PET-MAD-S 1.6+D3(BJ) (machine-learned potential) run on monoclinic PtZrSe₄ [P2/c], -1% biaxial strain in the (100) plane (remark: without LO-TO splitting) finished: highest optical phonon frequency at Γ = 247 cm-1
LDA run on CdSe, 2D sheet (remark: without LO-TO splitting) finished: highest optical phonon frequency at Γ = 219 cm-1
SevenNet-l3i5 (machine-learned potential) run on rock salt AlN, -1% uniaxial strain along [111] (remark: without LO-TO splitting) finished: highest optical phonon frequency at Γ = 393 cm-1; vs measured: AlN (F-43m): highest zone-centre phonon = 646 cm⁻¹ (film, infrared spectroscopic ellipsometry)
PBEsol run on W2C [Pbcn], -0.8% uniaxial strain along [001] (remark: without LO-TO splitting) finished: highest optical phonon frequency at Γ = 760 cm-1